Calculated properties

## ordered PbSe0.6Te0.4 (C2/m)
GFN1-xTB (tight binding) results
average volume per atom: 27.5 Å³ per atom

## ZrTi2Ba3O9 (Cmmm), (001) plane strained biaxially by -0.8%
DFT-PBE results
remark: doubtful
hole conductivity effective mass (directional harmonic mean): 1.304 m₀

## 1T-HfS2 (P-3m1), -2% axial strain in the [1-100] direction
r2SCAN+D3(BJ)-ATM results
average volume per atom: 22.3 Å³ per atom

## W2NbS6, two-dimensional structure, +2.4% uniaxial strain along the shortest lattice vector
DFT (LDA) results
DOS near EF (about ±0.2 eV): 0.314 states/eV per atom
energy relative to the unstrained structure: 6.300 meV/atom
uniaxial stress (tension positive): 2.951 N/m

## scheelite-type BaMoO4 (I41/a)
PET-OMAD-S (machine-learned potential) results
average volume per atom: 16.5 Å³ per atom
expt.: volume = 16.67 Å³/atom (298 K, diffraction)

## TaVO4 (Cmc2_1), under 5 GPa
DFT-PBE results
highest spin magnetic moment among all atomic sites: 2.117 μ_B

## m-ZrO2
DFT-PBE results
density: 5.675 g/cm³
mean nearest-neighbour distance: 2.094 Å
lattice parameter a: 5.190 Å
b lattice parameter: 5.242 Å
lattice constant c: 5.378 Å
conventional-cell β: 99.68 deg
expt.: density = 5.73 g/cm³ (baddeleyite, single crystal, approximate, natural mineral), a = 5.151, b = 5.212, c = 5.317 Å (high-resolution neutron powder diffraction, on the paper's own axes)

## ordered AlP0.25As0.5Sb0.25 (P3m1), same cell size and shape as Ga4PAs2Sb
DFT-PBEsol results
ΘD (elastic): 364.7 K

## AlGa2P2Sb (Imm2), (001) biaxial strain, ε∥ = -2.25%, ε⊥ = 0
DFT-PBEsol results
hole conductivity effective mass (directional harmonic mean): 0.202 m₀
energy relative to the unstrained structure: 12.39 meV/atom
mean in-plane stress (negative in compression): -4.062 GPa

## MoTa5C6 (C2/m), under 10 GPa
DFT (LDA) results
DOS near EF (about ±0.4 eV): 0.328 states/eV per atom

## ZnNiPd2 (Pmm2)
DFT-PBEsol results
average volume per atom: 13.3 Å³ per atom

## bcc Mo, +2.4% axial strain in the [111] direction
SCAN results
average volume per atom: 15.7 Å³ per atom
expt.: unstrained Mo (Im-3m): volume = 15.57 Å³/atom (diffraction)

## CuAl2-type CrSb2, NSP calculation
DFT-PBEsol results
average volume per atom: 18.7 Å³ per atom
expt.: CrSb2 (Pnnm): volume = 22.59 Å³/atom (diffraction)

## ordered AlAs0.875Sb0.125 (Pm), -1.2% axial strain in the [010] direction
DFT-r2SCAN results
average volume per atom: 23.5 Å³ per atom

## NiS (P42/mmc)
DFT-PBEsol results
average volume per atom: 15.3 Å³ per atom
expt.: NiS (R3m): volume = 14.02 Å³/atom (diffraction)

## spinel Cr2CdS4 (Fd-3m), (001) biaxial strain, ε∥ = +1%, ε⊥ = 0
DFT-PBE results
lowest ω_opt(Γ) (< 0 if imaginary): 89.44 cm-1

## α-cristobalite SiO2 (P4_12_12)
DFT-PBEsol results
total energy with respect to the Cmcm structure: -10.00 meV/atom

## ordered CoGe0.25Si0.75 (R3)
GFN1-xTB (tight binding) results
average volume per atom: 11.6 Å³ per atom

## AlSr2SbO6 (Fm-3m)
HSE06@PBE results
calculated Eg^dir: 4.126 eV

## In5GaBi6 (P-4m2)
DFT-PBEsol results
calculated bandgap energy: 0.00 eV

## AlIn2PAs2 (Imm2), shear strain of +3% between the [010] and [001] directions
rev-vdW-DF2 results
remark: doubtful: the gap is so narrow that the bands may be inverted
electron effective mass: 0.03 m₀

## GaAl4B7N12 (P3m1)
DFT-PBEsol results
lattice parameter a: 5.612 Å
lattice constant c: 6.873 Å
density: 3.733 g/cm³
mean nearest-neighbour distance: 1.619 Å

## ZrS2, sheet, +1.5% uniaxial strain along a shortest lattice vector
DFT-HSE06 results
calculated bandgap energy: 1.87 eV

## FeNiB (Amm2), +1% uniaxial strain along [001]
DFT-PBE results
magnetic moment: 0.66 μ_B/atom

## Hf2TiC3 (I4/mmm)
r2SCAN+SOC results
DOS near EF (about ±0.2 eV): 0.122 states/eV per atom

## ordered CuIn0.5Al0.5O2 (C2/m)
DFT (LDA) results
remark: doubtful
hole conductivity effective mass (directional harmonic mean): 2.901 m₀

## In5AuNi2Pd2 (Pm), (001) plane strained biaxially by -2%
PET-MAD-S 1.6 (machine-learned potential) results
energy relative to the unstrained structure: 7.016 meV/atom
mean in-plane stress (negative in compression): -3.095 GPa

## Cu8Ni3Co (Pm-3m)
DFT-PBE results
lattice parameter a: 5.504 Å
density: 7.402 g/cm³
mean nearest-neighbour distance: 2.381 Å
minimum first-shell distance around Co: 2.392 Å
maximum first-shell bond length around cobalt: 2.392 Å

## CoNi3 (P63/mmc)
EAM (force field) results
total energy with respect to the Cmmm structure: 10.34 meV/atom

## SnHgCu2O4 (I-42m)
SevenNet-0 (machine-learned potential) results
average volume per atom: 14.3 Å³ per atom

## VNaOH3 (P-1)
DFT-PBE results
remark: not the ground state
magnetic moment: 0.17 μ_B/atom

## zincblende GaP
DFT (LDA) results
shear modulus (VRH average): 55.55 GPa
E_Hill: 138.3 GPa
elastic stiffness coefficient c11: 142.4 GPa
elastic stiffness coefficient c12: 64.56 GPa
elastic stiffness coefficient c44: 70.47 GPa
expt.: shear modulus = 55.3 GPa (isotropic average of measured elastic constants), Young's modulus = 140 GPa, C11 = 141.2 GPa (single crystal, 300 K), C12 = 65.2 GPa (zinc blende), C44 = 70.47 GPa (single crystal, 300 K)